* elpasolite Rb₂NaCuF₆, Au_Cu, 1 in 4: DD-r2SCANH (remark: doubtful) calculated largest gap near E_F 5.079 eV
* trigonal Zn₄S₂SeTe (space group No. 156), neutral V_Te (site 1 of 2), 48-atom cell: HSE06@PBE calculated largest gap near E_F 1.308 eV, calculated electronic gap between occupied and empty levels 1.308 eV
* Ge₂PtS₂Te₂, 2D slab: HSE06 calculated largest gap near E_F 1.451 eV, calculated electronic gap between occupied and empty levels 1.451 eV
* orthorhombic SeO₂ (space group No. 26), Au_Se (site 2 of 2), 1 in 8: HSE06+D3 calculated largest gap near E_F 2.025 eV, calculated electronic gap between occupied and empty levels 2.025 eV, total magnetic moment per cell 1 μ_B, maximum local spin moment 0.349 μ_B
* LaMnSbO6 (space group P312), neutral Sb interstitial, 27-atom cell: HISS calculated largest gap near E_F 1.689 eV, calculated electronic gap between occupied and empty levels 0.475 eV, total magnetic moment per cell 14 μ_B, maximum local spin moment 4.188 μ_B
* orthorhombic InAlSe₃ (space group No. 36), neutral In_Al, 30-atom cell: evGW@r2SCAN calculated largest gap near E_F 2.130 eV, calculated electronic gap between occupied and empty levels 2.130 eV
* Lu2Si2O7 (space group C2/m), Sc substituting for Lu, 16.7% Sc: r2SCAN0+SOC calculated largest gap near E_F 7.640 eV, calculated electronic gap between occupied and empty levels 7.640 eV; vs experimental value: undoped Lu2Si2O7 (C2/m): optical gap = 7.15 eV (10 K, exciton peak in synchrotron VUV luminescence excitation)
* tetragonal BeZnTe₂ (space group No. 115), neutral V_Be, 32-atom cell: CAM-B3LYP (remark: doubtful: the run may have ended in a false, metastable or unconverged electronic or spin state) calculated largest gap near E_F 3.386 eV, calculated electronic gap between occupied and empty levels 0.000 eV, total magnetic moment per cell 0.250 μ_B, maximum local spin moment 0.021 μ_B
* Pb4SnS4Se (space group C2), Sb substituting for Sn, 1 in 5: optB88-vdW (remark: doubtful: the cells may differ in a second way, such as a distortion that only some of them made, so their differences needn't come from the stated change) calculated largest gap near E_F 0.415 eV
* CsB2TaO6 (space group Pmn21), Hf substituting for Ta, 1 in 4: PBEsol0 calculated largest gap near E_F 3.424 eV, calculated electronic gap between occupied and empty levels 2.712 eV, total magnetic moment per cell 1 μ_B, maximum local spin moment 0.815 μ_B
* monoclinic In₃Al₂P₃Sb₂ (space group No. 8), neutral P_Al (next to 4 Sb), 30-atom cell: B1WC calculated largest gap near E_F 0.593 eV, calculated electronic gap between occupied and empty levels 0.593 eV
* FrLiHgSe2 (space group I-4m2), S substituting for Se, 1 in 10: HSE06 calculated largest gap near E_F 1.641 eV, calculated electronic gap between occupied and empty levels 1.641 eV
* Lu2ScAlO6 (space group C2/m), neutral Lu vacancy, 40-atom cell: HSE03 calculated largest gap near E_F 4.120 eV, calculated electronic gap between occupied and empty levels 0.124 eV, total magnetic moment per cell 3 μ_B, maximum local spin moment 0.792 μ_B
* orthorhombic MgGeN2 (space group Pna21): HSE06 calculated largest gap near E_F 4.174 eV, calculated electronic gap between occupied and empty levels 4.174 eV; vs experimental value: MgGeN2 (Pna21): band gap = 4.28 eV (film, optical transmittance)
* trigonal InGa₇TeSe₇ (space group No. 156), neutral In_Ga (site 4 of 7), 48-atom cell: HISS calculated largest gap near E_F 1.242 eV, calculated electronic gap between occupied and empty levels 1.242 eV
* rhombohedral Cd₆HgSe₇ (space group No. 160), neutral V_Se (site 4 of 7), 42-atom cell: HSE06 calculated largest gap near E_F 1.144 eV, calculated electronic gap between occupied and empty levels 1.144 eV